Simulation summary

PbPtF6 (R-3), in the PdPbF6 lattice; DFT (PBEsol); static dielectric constant: 9
spinel In2CdO4; r²SCAN+D3(BJ); static dielectric constant: 10
LaSO3Cl (P2_1/m); DFT (PBEsol); static dielectric constant: 9
YLuGe2O7 (C2); DFT (PBEsol) (remark: doubtful: the cells may differ in a second way, such as a distortion that only some of them made, so their differences needn't come from the stated change); static dielectric constant: 11
Lu2BiSbO8 (C2); DFT (PBEsol) (remark: doubtful); static dielectric constant: 19
KH2N (P2_1/m); DFT (PBEsol); static dielectric constant: 13
TlCs4Cl5 (I4), +2.4% [100] uniaxial strain; DFT (PBEsol); static dielectric constant: 10
zinc-blende ZnS (F-43m), -2% [001] uniaxial strain; DFT (PBEsol); static dielectric constant: 9; vs observed: unstrained ZnS (sphalerite, F-43m): static permittivity 8.37 (298 K, at 10 kHz)
CaB2HfO6 (R-3c), ε_biax = -1.2% in the (0001) plane; DFT (PBEsol); static dielectric constant: 11
BiSbIn2O6 (Pmn21), +1% uniaxial strain along [001]; DFT (PBEsol); static dielectric constant: 56
NaCsSeF6 (P312), ε_biax = -2% in the (0001) plane; DFT (r2SCAN); static dielectric constant: 12
CdHe2TiF6 (Fm-3m); r²SCAN+D3(BJ); static dielectric constant: 6
ZrBaO3 (I4/mcm), +3% [110]/[001] shear strain; DFT (r2SCAN); static dielectric constant: 51; vs observed: unstrained ZrBaO3 (cubic perovskite, Pm-3m): static permittivity 36 (ceramic, 300 K, dielectric spectroscopy)
GaSbSSe3 (P1); DFT (r2SCAN); static dielectric constant: 10
ZnSiAs2 (Pna2_1); DFT (PBEsol) (remark: doubtful); static dielectric constant: 14
Zn6S2TeSe3 (P1); DFT (PBEsol); static dielectric constant: 10